MACE-MPA-0 (machine-learned potential) run on Mg₆MnO₈ (Fm3̄m, no. 225) finished: isotropic aggregate VP = 8.509 km/s, transverse acoustic velocity vT in polycrystalline form = 5.083 km/s, Debye temperature from elastic constants = 770.8 K
PET-OMat-S (machine-learned potential) run on RhCo₃ (P6̄m2, no. 187), [0001] axis strained uniaxially by +1.2% finished: strain energy = 1.639 meV atom⁻¹, longitudinal stress in uniaxial tension (+) or compression (−) = 3.701 GPa
HSE03 run on TiO₂ (Pnma, no. 62), sheared by +1.5% between the [100] and [010] axes finished: calculated band gap = 4.53 eV; vs observed: unstrained TiO2 (phase not stated): band gap 3.05 eV (above 800 K)
WC run on TlNdTe₂ (R3̄m, no. 166), lattice fixed to that of CsNdTe₂ finished: net magnetic moment μ = 0.75 μB/atom
SevenNet-0 (machine-learned potential) run on BaPbZrRuO6 (P4mm) finished: lowest zone-centre optic mode frequency (negative when imaginary) = -33.47 cm-1
revPBE run on cubic SrHfO₃ finished: calculated lowest direct band-gap energy E_dir = 4.264 eV; vs observed: SrHfO3 (Pnma): band gap 6.1 eV (film, spectroscopic ellipsometry)
PBE run on PbZnTe₂ (R3̄m, no. 166), under 2 GPa pressure finished: electronic density of states near the Fermi level (within about 0.2 eV) = 0.193 states/eV per atom, average band velocity magnitude at EF = 5.962 10⁵ m/s
SevenNet-l3i5 (machine-learned potential) run on MgCdZn2O4 (P3m1) finished: ΔEf = -1.59 eV atom⁻¹
PBE run on L12 Ni₃Fe finished: lattice constant a = 3.543 Å, mass density = 8.660 g cm⁻³, average distance from each atom to its closest neighbor = 2.505 Å, minimum distance from Ni to any other atom = 2.505 Å; vs observed: a = 3.552 Å (ordered Cu3Au type)
SevenNet-0 (machine-learned potential) run on ZrVRuSi₂ (I4̄m2, no. 119) finished: lowest zone-centre optic mode frequency (negative when imaginary) = 128.4 cm-1
PBEsol run on Pb₃STe₂ (I4/mmm, no. 139), [001] axis strained uniaxially by -2.4% finished: average strain perpendicular to the loading direction = 0.158 %
PBEsol run on LiAu3O2 (R-3m) finished: bulk modulus = 94 GPa
PBE run on Sn2Ge2SeTe3 (Cm), -1.5% uniaxial strain along [001] finished: calculated lowest direct band-gap energy E_dir = 0.432 eV
PBE run on spinel CuCr₂S₄ finished: lattice constant a = 9.846 Å, mass density = 4.116 g cm⁻³, average distance from each atom to its closest neighbor = 2.302 Å, minimum distance from Cu to any other atom = 2.269 Å; vs observed: a = 9.82 Å (polycrystal, X-ray diffraction)
PBEsol run on ZrPtS₄ (P2/m, no. 10), [010] axis strained uniaxially by -1.5% finished: calculated lowest direct band-gap energy E_dir = 0.728 eV
PET-OMAD-S (machine-learned potential) run on argutite (GeO₂), -3% (001) biaxial strain finished: strain energy = 21.17 meV atom⁻¹, half-trace of the in-plane stress tensor (compression negative) = -12.52 GPa